We ran AM05 on AlIrLi2 (space group I4/mmm, No. 139) and found that its E_f is -0.25 eV per atom. When Pb3ZrTi2O9 (space group P4/mmm, No. 123) is calculated with SevenNet-0 (machine-learned potential) (remark: without LO-TO splitting), the highest phonon wavenumber at q = 0 (without LO–TO splitting) is 728 1/cm. When YLuAg4O8 (space group I-4, No. 82) is calculated with SevenNet-l3i5 (machine-learned potential), the c44 is 28.41 GPa, the polycrystalline Poisson's ratio ν (Hill average) is 0.375, the polycrystalline longitudinal elastic wave velocity vl is 4.977 km/s, the vt (polycrystal) is 2.225 km/s and the Debye temperature (elastic) is 319.2 K. We ran TPSSh on β-Li3PO4 (space group Pmn21, No. 31) (uniaxially strained by -2% along [100]) and found that its calculated Eg^dir is 7.422 eV. As measured, unstrained Li3PO4 (Pnma) has an optical gap of 8.37 eV (single crystal, 78 K, optical absorption edge at K = 100 cm-1). We ran r²SCAN on PdPt4 (space group C2/m, No. 12) and found that its crystallographic density Dx is 19.33 g/cm³, its mean nearest-neighbor separation is 2.762 Å, its lattice parameter a is 9.236 Å, its b-axis length is 2.781 Å, its cell parameter along the c axis is 6.811 Å and its β (conventional cell) is 119.4 °. When CoPt3 (space group P4/nmm, No. 129) is calculated with PBEsol, the near-Fermi-level density of states (DOS, window half-width ≈ 0.2 eV) is 1.428 states/eV per atom, the spin polarization ratio near the Fermi energy is -14.60 %, the magnetocrystalline anisotropy per atom (positive favours an easy axis over an easy plane) is 0.080 meV atom⁻¹, the Ku is 0.920 MJ/m³ and the orbital magnetic moment of the most magnetic element is 0.058 Bohr magnetons. As measured, CoPt3 (phase not stated) has a magnetic anisotropy constant of 0.38 MJ/m³ (uniaxial perpendicular Ku, polycrystalline MBE film grown on silica at 300 C). We ran LDA on Sr2MgH6 (space group P-3m1, No. 164) and found that its V/N is 11.4 Å^3/atom. When Pb3Zn3Se5Te (space group P3m1) is calculated with HLE16, the me* is 1.21 m_0. When HfNi5 (space group Cmmm, No. 65) is calculated with PET-OMat-S (machine-learned potential), the V/N is 12.2 Å^3/atom. When PbTl2MoWO8 (space group R3m, No. 160) is calculated with LDA, the calculated band gap is 3.29 eV. We ran TASK on Fe2Pb (space group P-3m1, No. 164) and found that its magnetic moment per atom is 1.82 μB per atom. When Mg2Al2Te5 (space group P-3m1) is calculated with r²SCAN+D3(BJ), the calculated band gap is 1.15 eV. When In3GaSb4 (space group I-42m, No. 121) is calculated with HSE06, the calculated Eg^dir is 0.320 eV. When Mn5Ni (space group Pmmm) is calculated with RPA@r²SCAN, the E_f is 0.13 eV per atom. When FePtSe4 (space group P21/c, No. 14) is calculated with PBEsol (remark: doubtful; without LO-TO splitting), the highest phonon wavenumber at q = 0 (without LO–TO splitting) is 282 1/cm. We ran vdW-DF2 on vacancy-ordered double perovskite Rb2PtCl6 ((001) biaxial strain, ε = +1%) and found that its energy difference ΔE with respect to the unstrained lattice is 0.402 meV atom⁻¹ and its ⟨σ∥⟩ (tension positive) is 0.207 GPa.